Calculations on zeta-V$_2$O$_5$ with HSE yield a calculated VBM–CBM gap of 2.85 eV. In experiments on V2O5 (Pmmn), the band gap is 2.06 eV (powder, diffuse reflectance). With r²SCAN+rVV10, we obtain for LaNbF7 in C2/m a calculated VBM–CBM gap of 2.98 eV. Calculations on tetragonal Rh$_2$CoZr in No. 139 with r²SCAN yield a calculated VBM–CBM gap of 0.00 eV. With HSE, we obtain for CuFe2GeC2O4F12 in Pmna a calculated VBM–CBM gap of 4.66 eV. Calculations on Ti4GaB6 in Cmmm with r²SCAN yield a calculated VBM–CBM gap of 0.00 eV. With r²SCAN, we obtain for trigonal TiSc$_2$SrS$_6$ in No. 162 a calculated VBM–CBM gap of 1.18 eV. Calculations on triclinic W$_9$Se$_{13}$S$_{17}$ in No. 1 with HSE yield a calculated VBM–CBM gap of 2.10 eV. Calculations on Hf3S5 in I41/a with r²SCAN+rVV10 yield a calculated VBM–CBM gap of 0.00 eV. Calculations on tetragonal Os$_4$NiWSc$_2$B$_2$ in No. 127 with GGA-PBEsol yield a calculated VBM–CBM gap of 0.00 eV. With r²SCAN, we obtain for rhombohedral YLa$_5$Ge$_4$ in No. 146 a calculated VBM–CBM gap of 0.00 eV. Calculations on orthorhombic BiAuKRb in No. 40 with HSE yield a calculated VBM–CBM gap of 1.53 eV. With r²SCAN, we obtain for trigonal IrNi$_2$Cr in No. 152 a calculated VBM–CBM gap of 0.00 eV. With r²SCAN+rVV10, we obtain for orthorhombic GaNi$_3$P$_3$ in No. 31 a calculated VBM–CBM gap of 0.00 eV. Calculations on LiAgZr2N2S2 in Pm with HSE yield a calculated VBM–CBM gap of 2.10 eV. With HSE, we obtain for orthorhombic ZrSc$_2$PtO$_6$ in No. 65 a calculated VBM–CBM gap of 2.18 eV. Calculations on hexagonal Y$_2$O$_3$ in No. 194 with DD-r²SCANH with spin-orbit coupling yield a calculated VBM–CBM gap of 6.05 eV. As measured, Y2O3 (Ia-3) has a band gap of 5.6 eV (approximate).